We ran rev-vdW-DF2 on a two-dimensional (2D) nanosheet of BaSnF₄ (barium tetrafluorostannate) [P4/nmm] (2-layer stack) and found that its VBM depth below vacuum is 5.8 eV.
We ran GGA-PBE on Na₂BaS₂ (11-20) [P-3m1] (9.1 Å thick layer) and found that its VBM depth below vacuum is 4.3 eV.
We ran revPBE on GaSc₂N₃ (0 1 0) [Immm] (8.9 Å thick layer) and found that its VBM depth below vacuum is 3.9 eV.
When LiSbTe₂ (10-10) [P-3m1] (7.4 Å thick layer) is calculated with r2SCAN meta-GGA, the VBM depth below vacuum is 5.2 eV.
When SnSi₂CGe₂ (1 0 0) [Imm2] (3.8 Å thick layer) is calculated with GGA-PBE, the VBM depth below vacuum is 4.9 eV.
When β-AlGaO₃ (0 0 1) (16.7 Å thick layer) is calculated with GGA-PBEsol, the VBM depth below vacuum is 6.7 eV.
When a two-dimensional (2D) nanosheet of GaSe (gallium selenide) is calculated with GGA-PBEsol, the VBM depth below vacuum is 5.8 eV.
When the (11-20) surface of GaAl2Sb3 [P3m1] (4.4 Å film) is calculated with HSE06 hybrid DFT, the VBM depth below vacuum is 5.5 eV.
We ran GGA-PBEsol on Na₃HF₂ (1 0 0) [C2/m] (5.0 Å thick layer) and found that its VBM depth below vacuum is 4.3 eV.
We ran HSE06@PBE on a two-dimensional (2D) nanosheet of AlIn₅Te₆ (remark: doubtful) and found that its VBM depth below vacuum is 5.7 eV.
We ran GGA-PBEsol on the (1 0 0) face of Sc₂O₃ (scandium oxide) [C2/m] (5.6 Å thick layer) and found that its VBM depth below vacuum is 6.4 eV.
We ran PBE+D3(BJ) on the (11-20) surface of CuPt-ordered In2AsSb [R3m] (4.5 Å film) and found that its VBM depth below vacuum is 4.8 eV.
We ran HSE06@PBE on GaLiSSe (1 0 0) [Pmn2₁] (7.8 Å thick layer) and found that its VBM depth below vacuum is 6.6 eV.
We ran GGA-PBE on a (100)-oriented slab of Ga₂InP₂As (film thickness ~8 Å, plane indexed on the ordered lattice, Sb replacing the outermost As atoms) and found that its VBM depth below vacuum is 5.0 eV.
When wurtzite gallium nitride (10-10) (11.0 Å thick layer) is calculated with HSE06@PBE, the VBM depth below vacuum is 6.5 eV. When GaN (P63mc) is measured, the ionisation energy is 7.5 eV (p-type; sum of electron affinity and band gap).
When a two-dimensional (2D) nanosheet of HfS₃ (hafnium trisulfide) [P2₁/m] (2-layer stack) is calculated with GGA-PBEsol, the VBM depth below vacuum is 5.9 eV.
We ran r2SCAN meta-GGA on AlIn₂As₃ (1 0 0) [I-4m2] (4.2 Å thick layer) and found that its VBM depth below vacuum is 5.4 eV.
We ran HSE06@PBE on the (100) surface of beta-Ga2O3 [C2/m] (6.1 Å film) and found that its VBM depth below vacuum is 8.4 eV.
We ran GGA-PBE on rock-salt tin selenide (1 1 0) [Fm-3m] (8.4 Å thick layer) and found that its VBM depth below vacuum is 4.5 eV. Experimentally, SnSe (orthorhombic (GeS-type, Pnma)) has an ionisation energy of 4.92 eV ((100) face, XPS secondary cut-off).
When β-germanium nitride (0001) [P6₃/m] (6.2 Å thick layer) is calculated with HSE06@PBE, the VBM depth below vacuum is 7.0 eV.
We ran GGA-PBEsol on the (11-20) surface of hexagonal-diamond Ge [P63/mmc] (6.0 Å film, hydrogen-capped) and found that its VBM depth below vacuum is 5.0 eV.
When chalcopyrite copper gallium diselenide (1 1 0) [I-42d] (4.0 Å thick layer) is calculated with DFT-LDA, the VBM depth below vacuum is 5.7 eV.
We ran optB88-vdW on alpha-quartz germanium dioxide (0001) (5.7 Å thick layer) and found that its VBM depth below vacuum is 8.4 eV.
When ordered Cd₀.₅Hg₀.₅S₀.₅Se₀.₅ (11-20) [R3m] (6.3 Å thick layer) is calculated with DFT-LDA, the VBM depth below vacuum is 5.7 eV.
We ran PBE0@PBE on rock-salt thallium iodide (1 1 0) (15.1 Å thick layer) and found that its VBM depth below vacuum is 6.3 eV. In the lab, TlI (Cmcm) shows an ionisation energy of 5.6 eV (p-type).
When a two-dimensional (2D) nanosheet of hexagonal molybdenum ditelluride (3-layer stack) is calculated with rev-vdW-DF2, the VBM depth below vacuum is 5.0 eV. Experimentally, MoTe2 (P63/mmc) has an ionisation energy of 4.9 eV ((0001) face, photoemission).
When rock-salt cesium chloride (0 0 1) (13.8 Å thick layer) is calculated with GGA-PBE, the VBM depth below vacuum is 5.8 eV. In the lab, CsCl (Pm-3m) shows an ionisation energy of 7.71 eV (photoelectric threshold).
When a two-dimensional (2D) nanosheet of InSb₂Se₄Br [C2/m] (2-layer stack) is calculated with PBE+D3(BJ), the VBM depth below vacuum is 5.5 eV.
We ran PBE0@PBE on bismuth on the selenium site in a sheet of ordered AlTe₀.₅Se₀.₅ (1-in-9 replacement) (remark: doubtful) and found that its VBM depth below vacuum is 5.8 eV.
When zinc-blende hafnium carbide (1 1 0) (3.6 Å thick layer) is calculated with DFT-LDA, the VBM depth below vacuum is 3.7 eV.
We ran PBE+D3 on a sheet of InGaSSe [R3m] (1 layer) and found that its VBM depth below vacuum is 5.8 eV.
We ran r2SCAN meta-GGA on ordered ZnS₀.₆Se₀.₂Te₀.₂ (0 1 0) [Imm2] (3.9 Å thick layer) and found that its VBM depth below vacuum is 5.3 eV.